Calculated properties

trigonal CsNaAg2Se2 (space group P-3m1, No. 164) was studied in GGA-PBEsol, where its G_VRH equals 15.84 GPa, its E_VRH equals 41.13 GPa, its C11 equals 83.22 GPa, its C12 equals 36.97 GPa, its C13 equals 23.71 GPa and its C33 equals 28.05 GPa.

Within GGA-PBEsol, Ca3VO4 (space group P2/c) is found to have a mean atomic volume of 12.2 Å³ per atom.

rhombohedral Pb3Cd2S2Se3 (space group R3m, No. 160) was studied in r²SCAN (remark: doubtful), where its mean distance to the closest neighbouring atom equals 2.892 angstrom and its c equals 51.07 angstrom.

tetragonal IrSi (space group P4/nmm, No. 129) was studied in r²SCAN, where its formation energy equals -0.47 eV/atom. As measured, IrSi (Pnma) has a formation enthalpy of -128.8 kJ/mol (powder, high-temperature direct synthesis calorimetry).